{"compound": "Na2TiNi2S4", "space_group": "C2/m", "system": "(010) surface, 5.2 Å film", "method": "HSE06", "remark": "doubtful: it includes the strain energy of another functional's geometry", "surface energy [J/m²]": 0.40}
{"compound": "Cr2O3", "space_group": "Immm", "method": "SOGGA", "remark": "not the ground state", "volume [Å³ per atom]": 10.1, "experiment": "Cr2O3 (R-3c): volume = 9.64 Å³/atom (diffraction)"}
{"compound": "CrIr5", "space_group": "P4/mmm", "system": "ruthenium incorporated on the iridium sublattice (site 2 of 3), 1 in 45", "method": "PBEsol", "density of states within about 0.4 eV of the Fermi level [states/eV per atom]": 0.927}
{"compound": "Rb2TlBr3", "space_group": "Immm", "system": "(100) surface, 9.5 Å film", "method": "HSE06", "ionization potential [eV]": 5.71}
{"compound": "ZrTi2Sn2S10", "space_group": "C2/m", "system": "freestanding sheet, 1 layer", "method": "rVV10", "hole mass (harmonic mean over directions) [m_e]": 0.419}
{"compound": "(100) SrAgZnSi2 surface", "space_group": "I-4m2", "system": "8.5 Å film", "method": "OFR2", "density of states within about 0.2 eV of the Fermi level [states/eV per atom]": 0.364}
{"compound": "Ta11Nb", "space_group": "Cmmm", "system": "lead incorporated on the tantalum sublattice (site 2 of 5), 4.55% Pb", "method": "r2SCAN", "density of states within about 0.4 eV of the Fermi level [states/eV per atom]": 1.020}
{"compound": "Sr4SiGeO8", "space_group": "F222", "method": "rigid-ion Morse (force field)", "bulk modulus [GPa]": 68}
{"compound": "dolomite-type CaCoC2O6", "system": "sulfur incorporated on the oxygen sublattice, 1 in 24", "method": "HSE06", "theoretical widest gap near the Fermi level [eV]": 4.177, "theoretical gap between filled and empty levels [eV]": 4.177, "net spin moment of the cell [μB]": 12, "largest spin moment on one atom [μB]": 2.736}
{"compound": "LaRu", "space_group": "P63/mmc", "method": "PET-MAD-S 1.6 (machine-learned potential)", "lowest optical phonon at the zone centre (negative if imaginary) [cm⁻¹]": -29.64}
{"compound": "(010) Fe4Co4PtNi surface", "space_group": "Amm2", "system": "3.6 Å film", "method": "BLYP", "net magnetic moment [μB per atom]": 1.99}
{"compound": "CoPt", "space_group": "P-3m1", "method": "PBEsol", "volume [Å³ per atom]": 13.1, "experiment": "CoPt (P4/mmm): volume = 13.34 Å³/atom (diffraction)"}
{"compound": "(100) CoAg2Al2 surface", "space_group": "I4mm", "system": "11.8 Å film", "method": "r2SCAN", "net magnetic moment [μB per atom]": 0.22}
{"compound": "RhCu5", "space_group": "R32", "system": "neutral Rh vacancy, 24-atom cell", "method": "r2SCAN", "density of states within about 0.4 eV of the Fermi level [states/eV per atom]": 0.440}
{"compound": "Mg2Zn2S3Te", "space_group": "P3m1", "system": "neutral vacancy on the magnesium sublattice (next to 1 S and 3 Te), 32-atom cell, from the pure elements", "method": "r2SCAN", "formation energy [eV]": 2.61}
{"compound": "(11-20) LaY4Se5 surface", "space_group": "R-3m", "system": "6.1 Å film", "method": "r2SCAN+D3(BJ)", "surface energy [J/m²]": 1.12}
{"compound": "Mg5Pt20Zn13Sn2", "space_group": "I4", "system": "close pair", "method": "BEEF-vdW", "density of states within about 0.4 eV of the Fermi level [states/eV per atom]": 0.230}
{"compound": "Ta2V3Co", "space_group": "R-3m", "system": "Nb substituting for V, 1 in 12", "method": "PBEsol", "substitution energy [eV]": 0.69}
{"compound": "(001) IrPTe surface", "space_group": "P213", "system": "15.1 Å film", "method": "r2SCAN", "electron affinity [eV]": 4.58}
{"compound": "In5Se6", "space_group": "C2/m", "method": "MVS", "density of states within about 0.4 eV of the Fermi level [states/eV per atom]": 0.226}
{"compound": "Zr5Cu2Ga", "space_group": "I4/mmm", "method": "r2SCAN", "volume [Å³ per atom]": 18.8}
{"compound": "HfSn2S4Se2", "space_group": "C2/m", "system": "freestanding sheet, 3 layers", "method": "LDA", "electron affinity [eV]": 5.86}
{"compound": "LiBa2AlS4", "space_group": "P21/m", "method": "HSE03", "theoretical smallest direct gap [eV]": 3.156}
{"compound": "Nb4BSi", "space_group": "P4/mcc", "method": "MACE-MPA-0 (machine-learned potential)", "shear modulus (Hill average) [GPa]": 103.1, "Young's modulus (Hill average) [GPa]": 266.1, "elastic constant C11 [GPa]": 319.6, "elastic constant C12 [GPa]": 130.7, "elastic constant C13 [GPa]": 177.2, "elastic constant C33 [GPa]": 301.4}